{"compound": "cubic Sc2Pt6B", "space_group": "Fm-3m, cubic", "method": "HSE06", "average volume per atom [Å³ per atom]": 15.1}
{"compound": "tetragonal K2TaAlO6", "space_group": "I4/mmm, tetragonal", "method": "r²SCAN", "average volume per atom [Å³ per atom]": 11.9}
{"compound": "α2-trititanium aluminide", "system": "+1.2% isotropic strain within the (10-10) plane", "method": "r²SCAN", "average volume per atom [Å³ per atom]": 16.8, "measured": "unstrained Ti3Al (P63/mmc): volume = 16.72 Å³/atom (300 K, diffraction)"}
{"compound": "rock-salt zinc sulfide", "space_group": "Fm-3m, cubic", "method": "LDA", "average DOS within approximately ±0.2 eV of the Fermi level [states/eV per atom]": 0.276, "average electron speed at the Fermi level [10⁵ m/s]": 3.606}
{"compound": "SrHgF4", "space_group": "Cmcm", "method": "r²SCAN", "formation energy from the elements [eV per atom]": -2.78}
{"compound": "monoclinic InGaAl3Sb5", "space_group": "Cm, monoclinic", "system": "+1.6% isotropic strain within the (001) plane", "method": "r2SCANh", "calculated energy gap [eV]": 1.29}
{"compound": "orthorhombic TaWMo4CuIr", "space_group": "Pmm2, orthorhombic", "method": "HISS", "average volume per atom [Å³ per atom]": 15.1}
{"compound": "monoclinic Hf2CoSi2", "space_group": "C2/m, monoclinic", "method": "TM", "remark": "doubtful: it includes the strain energy of another functional's geometry", "formation energy from the elements [eV per atom]": -0.97}